DFT results

Formula & Space group & System & Method & Remark & Result & experiment \\
\hline
VNi5As & P4/mmm, no. 123 & - & r2SCAN & - & cell volume per atom 12.0 A^3/atom & - \\
Nb2CrMn3Ni6 & C2/m, no. 12 & - & PET-OMat-S (machine-learned potential) & - & shear modulus (VRH average) 82.45 GPa; VRH Young's modulus 209.2 GPa; ν_VRH 0.269; aggregate compressional wave velocity VP 5.557 km/s; isotropic aggregate VS 3.125 km/s; Debye temperature from elastic constants 447.6 K & - \\
Y2AgCd & P4/mmm, no. 123 & (001)-plane biaxial strain: +3.6% & r2SCAN & - & strain along the (001) plane normal -3.580 % & - \\
PtNi3 & I4/mmm, no. 139 & - & LDA & - & mean density of states in a window of roughly ±0.2 eV centred on EF 1.689 states/eV per atom; spin polarization around the Fermi energy -61.14 %; largest single-site spin moment (m_max) 0.690 μB & - \\
C5H4N2O3S2 & P-1, no. 2 & external pressure of 1 GPa & HSE06+D3 & - & calculated band gap Eg 3.11 eV & - \\
gadolinium dicarbide & C2/c, no. 15 & - & r2SCAN & - & aggregate compressional wave velocity VP 4.833 km/s; isotropic aggregate VS 2.602 km/s; Debye temperature from elastic constants 353.6 K & - \\
wolfram & Pm-3n, no. 223 & +2% [111] uniaxial strain & LDA & - & calculated band gap Eg 0.00 eV & unstrained W (β, Pm-3n): band gap = 0 eV (a metal, no gap) \\
Sr2CoGe & R3m, no. 160 & +2% [0001] uniaxial strain & PBEsol+SOC & - & mean density of states in a window of roughly ±0.2 eV centred on EF 1.018 states/eV per atom; strain energy 1.292 meV per atom; longitudinal stress in uniaxial tension (+) or compression (−) 0.701 GPa & - \\
Ba2Ru3O8 & C2/m, no. 12 & (001) plane strained biaxially by -3.6%, remaining dimensions unchanged & LDA & - & calculated band gap Eg 0.00 eV & - \\
BaCaCdP2 & Cmc2_1, no. 36 & constrained to the BaCaZnP2 lattice & r2SCAN & - & conduction-band effective mass 0.38 m_e & - \\
C54 TiSi2 & Fddd & +1.5% shear strain between [100] and [001] & BLYP & - & mean density of states in a window of roughly ±0.2 eV centred on EF 0.394 states/eV per atom; strain energy 0.995 meV per atom; τ_shear 1.393 GPa & - \\
ZrPd5In & P4/mmm, no. 123 & - & MACE-MPA-0 (machine-learned potential) & - & cell volume per atom 18.0 A^3/atom & - \\
ScCo2C & P6_222, no. 180 & external pressure of 10 GPa & PBEsol & - & cell volume per atom 10.6 A^3/atom & - \\
C4H14Cl2CoN2O6 & P2_1/c, no. 14 & - & HISS & - & calculated band gap Eg 6.33 eV & - \\
Ba2InSbP & P2_1/m, no. 11 & external pressure of 2 GPa & HSE06 & - & mean density of states in a window of roughly ±0.2 eV centred on EF 0.351 states/eV per atom & - \\
silicon(IV) selenide & P-3m1, no. 164 & (0001) plane strained biaxially by +2.25%, remaining dimensions unchanged & PBEsol+D3(BJ) & - & direction-averaged hole mass mh (harmonic mean) 0.477 m_e & - \\
Sc3RhCo2 & P4/mmm, no. 123 & - & r2SCAN & doubtful: the cells may be in different spin or electronic states, so their differences needn't come from the stated change & mean density of states in a window of roughly ±0.4 eV centred on EF 0.450 states/eV per atom & - \\
Ca3SnO5 & I4/mcm, no. 140 & - & PBEsol & - & conduction-band effective mass 0.37 m_e & - \\
cyclododecasulfur (sulphur) & - & - & r2SCAN+D3(BJ) & - & lattice constant a 4.627 Å; b lattice parameter 9.112 Å; lattice constant c 14.54 Å; D_calc 2.085 g cm⁻³; mean nearest-neighbour (NN) spacing 2.049 Å; shortest S nearest-neighbour distance 2.048 Å & a = 4.725, b = 9.104, c = 14.532 Å (diffraction, on the paper's own axes), density = 2.02 g/cm³ (cyclododecasulfur (S12), orthorhombic, single crystal, X-ray) \\
Pt2Co5Ni3 & P3m1 & at 10 GPa & EAM (force field) & - & cell volume per atom 11.2 A^3/atom & - \\
MnCo7 & Fm-3m, no. 225 & external pressure of 3 GPa & SevenNet-l3i5 (machine-learned potential) & - & cell volume per atom 10.2 A^3/atom & - \\
molybdenum(IV) selenide & P2_1/m, no. 11 & - & r2SCAN+D3(BJ) & doubtful & mean density of states in a window of roughly ±0.2 eV centred on EF 0.164 states/eV per atom & - \\
MgInSnSb & P4mm, no. 99 & +1.5% uniaxial deformation along [001], cell otherwise fixed & r2SCAN & - & mean nearest-neighbour (NN) spacing 3.180 Å; shortest Mg nearest-neighbour distance 3.093 Å; longest Mg bond length in the first coordination shell 3.363 Å & - \\
W2MoVTe8 & P3m1, no. 156 & (0001)-plane biaxial strain: +0.75% & rev-vdW-DF2 & - & cell volume per atom 25.6 A^3/atom & - \\